DFT results

HSE06 gives ZrAu2Ga (Fm-3m, no. 225) (fixed ZrCu2Ga cell) a calculated band gap of 0.00 eV.
HISS predicts that NaAlSe2 (I-42d, no. 122) has a calculated band gap of 4.14 eV.
HSE06 predicts that ZnTaN2 (P4/mmm, no. 123) (fixed MgTaN2 cell) has a calculated band gap of 0.00 eV.
optB86b-vdW predicts that TiAu4 (I4/mmm) has a calculated band gap of 0.00 eV.
v2-sregTM predicts that Sc2VAlN (P4/mmm, no. 123) has a calculated band gap of 0.00 eV.
HISS+SOC gives Sr2MgPbTe4 (P2/m, no. 10) a calculated band gap of 2.22 eV.
r2SCANh gives ordered Hf0.5Ti0.5O2 (I41/amd, no. 141) a calculated band gap of 4.95 eV. When Hf0.5Ti0.5O2 (orthorhombic, Pbcn) is measured, the optical gap is 3.42 eV (film, as deposited, indirect allowed transition, XPS Hf:Ti 0.48:0.52, optical absorption).
PBEsol predicts that WHfMoO6 (P1, no. 1) (remark: not the ground state) has a calculated band gap of 0.00 eV.
HSE06 predicts that LaNiO2 (P4/mmm) (-2% biaxial strain in the (100) plane) has a calculated band gap of 0.00 eV.
SOGGA predicts that YNi2Zn3 (P6/mmm) has a calculated band gap of 0.00 eV.
MN15 predicts that Hf2Pt2GeSn (R3m, no. 160) has a calculated band gap of 2.35 eV.
PBEsol+DMFT predicts that MnNiP4 (P2/m, no. 10) has a calculated band gap of 0.00 eV.
HSE06 predicts that Mo4Se3 (R-3m, no. 166) has a calculated band gap of 0.00 eV.
LDA gives LuCoIrGe2 (I-4m2, no. 119) (-1.5% equibiaxial strain in (001)) a calculated band gap of 0.00 eV.
HSE06 predicts that chalcopyrite CdGeAs2 (uniaxial strain ε = -1.5% along [110]) has a calculated band gap of 0.53 eV. Experimentally, unstrained CdGeAs2 (I-42d) has a band gap of 0.57 eV.
HSE06 gives BeMg3SeTeS2 (Cm) (-0.8% uniaxial strain along [010]) a calculated band gap of 3.39 eV.
HSE06 gives K2AsBr5 (C2, no. 5) a calculated band gap of 2.87 eV.
LDA predicts that AgAlSnS4 (I-4, no. 82) (+1.6% equibiaxial strain in (001)) has a calculated band gap of 1.58 eV.
r2SCAN+SOC predicts that Ga3Bi3Te4Se2 (P-1) (remark: doubtful: the gap is so narrow that the bands may be crossed or inverted) has a calculated band gap of 0.05 eV.
vdW-DF3-opt1 predicts that Y6C3Se2S (C2/m, no. 12) has a calculated band gap of 0.00 eV.
WC gives marcasite FeS2 (+0.75% equibiaxial strain in (001)) a calculated band gap of 0.83 eV.
LDA gives MgCN2 (R-3m, no. 166) a calculated band gap of 3.62 eV.
DD-r2SCANH gives MgCu2O4 (Pmna, no. 53) a calculated band gap of 1.75 eV.
r2SCAN+D3(BJ) predicts that Pt5Pd3 (R-3m, no. 166) has a calculated band gap of 0.00 eV.